Computed values

Task: estimate the HSE06 result for AlLaSe₂ (Cm) (P = 1.5 GPa) (remark: doubtful).
Answer: calculated minimum vertical band gap 1.041 eV

Task: estimate the B1WC result for AgAuGeO2 (C2/c) (on the lattice of AgAuSnO2).
Answer: calculated minimum vertical band gap 2.294 eV

Q: What does HSE06+D3 give for bcc Ar (Im-3m)?
A: The calculated minimum vertical band gap is 10.19 eV and the ΔE vs. FCC is 3.45 meV/atom.
As measured, Ar (solid, Fm-3m) has a band gap of 14.17 eV (Wannier exciton series limit, exciton absorption spectra).

Q: What does HSE06+D3 give for C10H5ClSe3 (P-1)?
A: The calculated minimum vertical band gap is 1.706 eV and the directionally averaged hole effective mass (harmonic mean) is 3.069 mₑ.

Task: estimate the HSE06 result for CoCsC₄O₄ (I4̄).
Answer: calculated minimum vertical band gap 5.232 eV

Q: What does PBEsol give for Cd₆Cs₃Rb₃AsP₅ (P31m) (-1.5% axial strain in the [11̄00] direction) (remark: doubtful: the gap is so narrow that the bands may be crossed or inverted)?
A: The calculated minimum vertical band gap is 0.138 eV.

Q: What does PBEsol give for GaAlAu₂O₄ (R3̄m) (fixed Ag₂AlGaO₄ cell)?
A: The calculated minimum vertical band gap is 1.654 eV.

Q: What does r2SCAN give for IrCaNaH₆ (P4/nmm)?
A: The calculated minimum vertical band gap is 3.771 eV.

Q: What does HSE06 give for AlCoRuZr (F4̄3m) (remark: doubtful: the cell isn't fully relaxed)?
A: The calculated minimum vertical band gap is 0.622 eV.

Q: What does HSE06 give for Ac2SeTeCl2 (P-3m1)?
A: The calculated minimum vertical band gap is 1.653 eV, the shear modulus (VRH average) is 8.36 GPa, the VRH-averaged elastic modulus E is 23.77 GPa, the single-crystal elastic constant C11 is 82.09 GPa, the single-crystal elastic constant C12 is 78.76 GPa and the single-crystal elastic constant C13 is 36.02 GPa.

Q: What does HSE06 give for Be2CuScTe4 (I-42m)?
A: The calculated minimum vertical band gap is 2.287 eV, the shear modulus (VRH average) is 19.60 GPa, the VRH-averaged elastic modulus E is 52.25 GPa, the single-crystal elastic constant C11 is 66.71 GPa, the single-crystal elastic constant C12 is 39.28 GPa and the single-crystal elastic constant C13 is 43.51 GPa.

Task: estimate the r2SCAN result for high quartz (SiO₂).
Answer: calculated minimum vertical band gap 6.485 eV
Experimentally, SiO2 (P42/mnm) has an optical gap of 8.75 eV (single crystal, 290 K, optical absorption threshold).

Q: What does HSE06 give for SnAg₂CaSe₄ (I4̄2m)?
A: The calculated minimum vertical band gap is 1.605 eV and the directionally averaged hole effective mass (harmonic mean) is 0.469 mₑ.

Task: estimate the HSE06 result for LaYScAlO6 (R3) (+1.6% biaxial strain in the (0001) plane).
Answer: calculated minimum vertical band gap 5.905 eV

Q: What does HSE06+D3 give for CO₂ (R3̄m) (P = 0.5 GPa)?
A: The calculated minimum vertical band gap is 9.213 eV and the median of the energy distribution of optical transitions is 11.61 eV.

Task: estimate the vdW-DF-cx result for tetragonal NbYO₄ (P = 3 GPa).
Answer: calculated minimum vertical band gap 3.973 eV
Experiment gives NbYO4 (C2/c) at ambient pressure an optical gap of 4.4 eV (luminescence excitation spectrum).

Task: estimate the HSE06 result for CsH3Cd2S2O10 (C2/m).
Answer: calculated minimum vertical band gap 5.072 eV

Task: estimate the r2SCAN0 result for PbZnSe2 (I-42d).
Answer: calculated minimum vertical band gap 2.728 eV

Q: What does PBEsol give for NaGaP (C2/m)?
A: The calculated minimum vertical band gap is 0.743 eV.

Q: What does PBEsol give for Sc₂In₃N₅ (C2/m)?
A: The calculated minimum vertical band gap is 1.763 eV.

Q: What does sX-LDA give for Sr₂Ba₂Se₃Te (Pmmm) (-1% biaxial strain parallel to (001))?
A: The calculated minimum vertical band gap is 2.139 eV.

Q: What does TM give for Mg₅SSeTe₃ (R3m) (+2.4% axial strain in the [11̄00] direction)?
A: The calculated minimum vertical band gap is 1.844 eV.

Q: What does HSE06 give for Cs₃AsO₂S₂ (Imm2)?
A: The calculated minimum vertical band gap is 4.166 eV.

Q: What does RS-DDH give for C₇H₁₁NO₅ (P1̄) (+2% axial strain in the [010] direction)?
A: The calculated minimum vertical band gap is 5.630 eV.

Task: estimate the PBEsol result for BiLuSr₂O₆ (C2/m) (+1.6% biaxial strain parallel to (010)).
Answer: calculated minimum vertical band gap 1.891 eV

Task: estimate the DD-r2SCANH result for CaF₂ (Fm3̄m) (uniaxial strain ∥ [111]: +1%, transverse dimensions constant).
Answer: calculated minimum vertical band gap 12.90 eV
Experimentally, unstrained CaF2 (Fm-3m) has a smallest direct gap of 12.1 eV (far-UV reflectance).

Q: What does evGW0@r2SCAN give for ZnSnSSe (P3m1)?
A: The calculated minimum vertical band gap is 1.965 eV.

Q: What does r2SCAN give for In₂MgS₄ (I422) (P = 4 GPa)?
A: The calculated minimum vertical band gap is 1.302 eV.

Q: What does HSE06+D3 give for HRhS₂ (Pmn2₁)?
A: The calculated minimum vertical band gap is 1.700 eV.

Q: What does HSE06 give for SnMg₆O₈ (Fm3̄m) (+1.5% equibiaxial strain in (001), other strain components zero)?
A: The calculated minimum vertical band gap is 5.360 eV, the E_strained − E_unstrained is 4.347 meV/atom and the avg. in-plane stress (+ = tension) is 4.521 GPa.

Q: What does Hartree-Fock give for CsVN2 (Fd-3m) (-0.5% uniaxial strain along [110])?
A: The calculated minimum vertical band gap is 7.680 eV.

Q: What does HSE12 give for AuCsSe₂ (P4/mbm) (P = 1 GPa)?
A: The calculated minimum vertical band gap is 2.434 eV.